Within hybrid DFT (HSE06), rhombohedral lanthanum aluminium oxide is found to have a cell volume per atom of 10.8 Å³ per atom. Experimentally, it has a volume of 10.85 Å³/atom (diffraction). BeZn$_3$S$_4$ in P-43m, No. 215 was studied in hybrid DFT (HSE06), where its cell volume per atom equals 18.4 Å³ per atom. CdSnSb2 in I-42d was studied in DFT-PBEsol, where its cell volume per atom equals 34.3 Å³ per atom. Ni$_3$AlTe$_4$ in I-42m, No. 121 was studied in DFT (r2SCAN), where its cell volume per atom equals 24.4 Å³ per atom. CaIn$_2$Te$_4$ in I422, No. 97 was studied in DFT (r2SCAN), where its cell volume per atom equals 34.7 Å³ per atom. Within DFT-PBEsol, Pb$_4$O$_2$SBr$_2$ in C2/m, No. 12 is found to have a cell volume per atom of 25.0 Å³ per atom. Within PET-OMat-S (machine-learned potential), MgCd$_2$Hg$_2$S$_5$ in I-4m2, No. 119 is found to have a cell volume per atom of 25.8 Å³ per atom. Within DFT-PBEsol, Mo2P3 in Amm2 is found to have a cell volume per atom of 15.2 Å³ per atom. CsKZn$_2$Sb$_2$ in C2/m, No. 12 was studied in DFT (r2SCAN), where its cell volume per atom equals 33.9 Å³ per atom. Within DFT-PBEsol, Pd$_2$CuIn in P3m1, No. 156 is found to have a cell volume per atom of 15.5 Å³ per atom. TiCoNi6 in P4/mmm was studied in DFT (r2SCAN), where its cell volume per atom equals 11.1 Å³ per atom. Within hybrid DFT (HSE06), Ti$_6$Cu$_4$In$_3$Pb$_3$ in Amm2, No. 38 is found to have a cell volume per atom of 17.8 Å³ per atom. Within PET-OMat-S (machine-learned potential), Nb$_2$Si in I4/mcm, No. 140 is found to have a cell volume per atom of 16.6 Å³ per atom. Within DFT-PBEsol, Mg$_2$AlNb$_6$C$_3$ in Cm, No. 8 (remark: doubtful: it relaxed to a cell whose proportions differ from the given one's by over 8%) is found to have a cell volume per atom of 15.2 Å³ per atom. ZrCoHg in P-62m, No. 189 was studied in hybrid DFT (HSE06) (remark: doubtful), where its cell volume per atom equals 18.1 Å³ per atom. Zr$_3$S in I-4, No. 82 was studied in DFT (r2SCAN), where its cell volume per atom equals 19.5 Å³ per atom.